Calculated properties

With BEEF-vdW, with its ensemble's spread, we obtain for Cl3Sc [R-3, no. 148] a formation energy of -2.29 eV per atom. When it is measured, the formation enthalpy is -925.1 kJ/mol (298 K). Calculations on La3Si2 [P4/mbm, no. 127] with BEEF-vdW yield a magnetic moment of 0.00 μB per atom. Calculations on claudetite (As2O3) with BEEF-vdW, with its ensemble's spread yield a formation energy of -1.20 eV per atom. In the lab, As2O3 (P21/c) shows a formation enthalpy of -1309.6 kJ/mol for As4O6 (monoclinic, 298 K). With HSE06, we obtain for galena (PbS) [Fm-3m, no. 225] a lattice constant a of 5.969 Å. Experimentally, it has a = 5.936 Å (halite, 298 K). Calculations on hexagonal close-packed Lu with r²SCANh yield a volume of 29.8 Å³ per atom. In the lab, Lu (P63/mmc) shows a volume of 29.50 Å³/atom (diffraction). Calculations on BrCsI2Pb [Pnma, no. 62] with r²SCAN0 yield a formation energy of -1.35 eV per atom. Calculations on Ag8Se6Sn [Pmn21, no. 31] with r²SCANh (remark: it relaxed far from the starting structure) yield a volume of 23.2 Å³ per atom. Measurements on it find a volume of 22.80 Å³/atom (diffraction). Calculations on MoNa2O4 [Fd-3m, no. 227] with PBE0 yield a computed band gap of 6.92 eV. Experiment gives it an optical gap of 4.57 eV (absorption edge from [F(R)hv]^2 plot, UV-Vis diffuse reflectance). Calculations on BaO5Si2 [Pnma, no. 62] with PBE+D3 yield a computed band gap of 4.92 eV. Calculations on wakefieldite (O4VY) with r²SCAN+D3 yield a highest phonon at Γ with LO-TO splitting of 974 cm⁻¹. With PET-OMat, Reuss's bound at 300 K, on a structure that the potential relaxed and DFT didn't, we obtain for CCr2Ge MAX phase [P63/mmc, no. 194] a bulk modulus of 162 GPa. As measured, it has a bulk modulus of 182 GPa (compression to 50 GPa). With vdW-DF3-opt2, we obtain for Al2Mg3O12Si3 [Ia-3d, no. 230] a formation energy of -3.05 eV per atom. Experiment gives it a formation enthalpy of -6282.1 kJ/mol (pyrope, 298 K). Calculations on body-centered tetragonal In with LDA yield a volume of 24.6 Å³ per atom. Experimentally, In (I4/mmm) has a volume of 25.49 Å³/atom (diffraction). With MS2, we obtain for orthorhombic AlO3Sm a volume of 10.3 Å³ per atom. Experiment gives AlO3Sm (Pnma) a volume of 10.46 Å³/atom (diffraction). Calculations on tetragonal BaMoO4 (single point on the r2SCAN geometry) with HSE06 yield a computed band gap of 5.59 eV. Experiment gives BaMoO4 (I41/a) an optical gap of 4.3 eV (scheelite, powder, solid-state synthesis at 900 C, crystallite size 154 nm, UV-Vis absorption). Calculations on rock-salt CaTe [Fm-3m] with r²SCANh yield a bulk modulus of 40 GPa. Measurements on it find a bulk modulus of 42 GPa (powder). Calculations on B1 IRb with BEEF-vdW, with its ensemble's spread yield a formation energy of -1.58 eV per atom. Measurements on it find a formation enthalpy of -80.6 kcal/mol (single crystal, 298 K). Calculations on InNaSe2 [R-3m, no. 166] with MS2 yield a volume of 23.8 Å³ per atom. In the lab, it shows a volume of 23.79 Å³/atom (diffraction). Calculations on fangite (AsS4Tl3) with HSE06+D3 yield a formation energy of -0.33 eV per atom. With PBE+D3, we obtain for ThCr2Si2-type As2BaPd2 [I4/mmm, no. 139] a volume of 20.7 Å³ per atom. Calculations on fcc Cu with BEEF-vdW yield an isotropic shear modulus of 45.3 GPa, an isotropic Young's modulus of 121 GPa, an isotropic Poisson's ratio of 0.335, an elastic constant C11 of 153 GPa, an elastic constant C12 of 106 GPa and an elastic constant C13 of 106 GPa. Experiment gives Cu (Fm-3m) a shear modulus of 46.4 GPa (fcc), a Young's modulus of 123 GPa (approximate), a Poisson's ratio of 0.34 (isotropic), a C11 of 168.4 GPa (single crystal, 300 K) and a C12 of 121.4 GPa (cubic, single crystal, 298 K). Calculations on Rb2TeI6 [Fm-3m] with optB88-vdW yield a lattice constant a of 11.630 Å. With PBE, we obtain for H4Mg10O18Si3 [Pnn2, no. 34] a formation energy of -2.46 eV per atom. Measurements on H4Mg10O18Si3 (superhydrous B, Pnnm) find a formation enthalpy of -9328 kJ/mol, or -2.762 eV/atom (298 K, drop-solution calorimetry). Calculations on GaGd4S9Sb [Aea2, no. 41] (single point on the r2SCAN geometry) with HSE06 yield a computed band gap of 3.13 eV. In experiments on it, the band gap is 2.41 eV (orthorhombic). Calculations on hexagonal ILiO3 with B3LYP yield a computed band gap of 5.71 eV. As measured, ILiO3 (P63) has a band gap of 4.0 eV (room-temperature experimental gap). Calculations on CsMnBr3 [P63/mmc] with rVV10 yield a formation energy of -1.25 eV per atom. With SCAN, we obtain for defect chalcopyrite CdIn2Te4 [I-4] a lattice constant a of 6.326 Å and a lattice constant c of 12.540 Å. Experiment gives it a = 6.205, c = 12.4 Å (thiogallate). With optB88-vdW, we obtain for BaFe2Se3 [Pnma, no. 62] a lattice constant a of 11.745 Å, a lattice constant b of 5.383 Å and a lattice constant c of 9.120 Å. When it is measured, a = 12, b = 5.471, c = 9.216 Å (300 K, diffraction, on the paper's own axes). With PBEsol, we obtain for body-centered cubic Nb a volume of 17.5 Å³ per atom. Measurements on it find a volume of 18.07 Å³/atom (diffraction). Calculations on B4Li2O7 [I41cd, no. 110] with BLYP yield a bulk modulus of 43 GPa. With PET-OMAD, harmonic, on a structure that the potential relaxed and DFT didn't, we obtain for rock-salt ClRb [Fm-3m, no. 225] a TO phonon at Γ of 111 cm⁻¹. As measured, it has a zone-centre TO phonon of 119 cm⁻¹ (far-infrared spectroscopy). Calculations on MnP-type NiSi [Pnma, no. 62] with r²SCAN-L yield a lattice constant a of 5.159 Å, a lattice constant b of 3.336 Å and a lattice constant c of 5.633 Å. As measured, it has a = 5.186, b = 3.331, c = 5.625 Å (powder X-ray diffraction, on the paper's own axes).